Compound & Space group & System & Functional & Remark & Result & experiment \\
\hline
RbK2Cu3Sb2 & R-3m, No. 166 & - & PET-MAD-S 1.6 (machine-learned potential) & - & min. optical phonon freq. at Γ (imag. as negative) -48.54 cm-1 & - \\
CrZnO2 & R-3m & - & TM & - & average DOS within approximately ±0.2 eV of the Fermi level 0.361 states/eV per atom; mean Fermi velocity ⟨v$_{F}$⟩ 3.312 10⁵ m/s; spin polarization P close to the Fermi level 49.69 %; maximum spin magnetic moment on a single atom 2.677 μ_B & - \\
Ba$_{2}$GdNbO$_{6}$ & Fm$\bar{3}$m & - & TM & - & magnetic moment per atom 0.70 Bohr magnetons per atom & - \\
C$_{12}$H$_{12}$N$_{2}$S$_{2}$ & P$\bar{1}$ & - & r2SCAN+D3(BJ) & - & average electron effective mass 1.29 mₑ & - \\
Ag$_{4}$In$_{3}$ & I4mm & - & DFT-r2SCAN & - & atomic volume 20.4 Å³ per atom & - \\
CuMoO$_{4}$ & Cmcm & +2.4% uniaxial strain along [100], other dimensions held & DFT-HSE06 & - & theoretical band gap 3.44 eV & - \\
ordered Ga0.25In0.25Al0.5N & #12 & uniaxial [001] strain of +1.5% & CAM-B3LYP & - & theoretical min. direct gap 6.535 eV & - \\
Ba$_{2}$Mg$_{4}$Cu$_{2}$ZnCd & P4mm & - & DFT-HSE06 & doubtful & average DOS within approximately ±0.4 eV of the Fermi level 0.516 states/eV per atom & - \\
TiAl2 & I41/amd & -1.5% biaxial strain in the (001) plane & DFT-PBEsol & - & average DOS within approximately ±0.4 eV of the Fermi level 0.457 states/eV per atom; strain energy 5.843 meV/atom; average in-plane stress (tensile positive) -3.931 GPa & - \\
Zn4SSe2Te & Pmm2 & at 2 GPa & DFT-HSE06 & - & theoretical min. direct gap 1.869 eV & - \\
C22H14N2 & P21/c & at 3 GPa & rVV10 & - & min. optical phonon freq. at Γ (imag. as negative) 52.17 cm-1 & - \\
Na$_{3}$NbS$_{2}$Se$_{2}$ & Cmm2 & - & DFT-PBEsol & - & atomic volume 42.6 Å³ per atom & - \\
Hf$_{4}$VSSe$_{9}$ & P3m1 & - & r2SCAN+D3(BJ) & - & average DOS within approximately ±0.4 eV of the Fermi level 0.205 states/eV per atom; spin polarization P close to the Fermi level 66.38 %; maximum spin magnetic moment on a single atom 1.488 μ_B & - \\
HCl & Pm$\bar{3}$m & at 1.5 GPa & DFT (LDA) & - & atomic volume 11.0 Å³ per atom & HCl (Cmc21) at ambient pressure: volume = 19.77 Å³/atom (diffraction) \\
CoNiGa2 & P4/mmm & P4/mmm order with 11% unlike pairs & DFT-PBEsol & - & atomic volume 11.7 Å³ per atom & - \\
FePtF$_{6}$ & P$\bar{3}$1c & - & DFT-r2SCAN & - & volumetric mass density 6.113 g/cm^3; mean nearest-neighbour distance 1.960 Å; a-axis length 4.947 Å; unit-cell edge length c 9.355 Å; average of the 6 shortest interatomic distances from the Fe site 1.951 Å & - \\
In$_{2}$Se & Fmm2 & - & PET-OMat-S (machine-learned potential) & - & atomic volume 30.4 Å³ per atom & - \\
Fe5B2Si & I4/mcm & +1.6% uniaxial strain along [100] & DFT-r2SCAN & - & atomic volume 9.9 Å³ per atom & - \\
Sc$_{5}$Rh$_{4}$Cu & P4/mmm & +1.5% shear strain between [100] and [001] & vdW-DF-C09 & - & theoretical band gap 0.00 eV & - \\
V5Se2S2 & C2/m & +2.4% biaxial strain in the (001) plane & HSE12s & - & atomic volume 14.8 Å³ per atom & - \\
CsBiH & C2/m & - & r2SCAN50 & - & theoretical band gap 2.44 eV & - \\
MgCd2ZnTe4 & R3m & -2.25% biaxial strain in the (0001) plane, other dimensions held & DFT-HSE06 & - & theoretical band gap 1.84 eV & - \\
LuMn$_{2}$Sn$_{2}$ & I4/mmm & -4.5% biaxial strain in the (100) plane & DFT-HSE06 & not the ground state & theoretical band gap 0.00 eV & - \\
NbV$_{2}$Sb & Ama2 & - & DFT-r2SCAN & - & volumetric mass density 8.172 g/cm^3; mean nearest-neighbour distance 2.586 Å; a-axis length 5.035 Å; lattice constant b 7.121 Å; unit-cell edge length c 7.176 Å; average of the 12 shortest interatomic distances from the Sb site 2.824 Å & - \\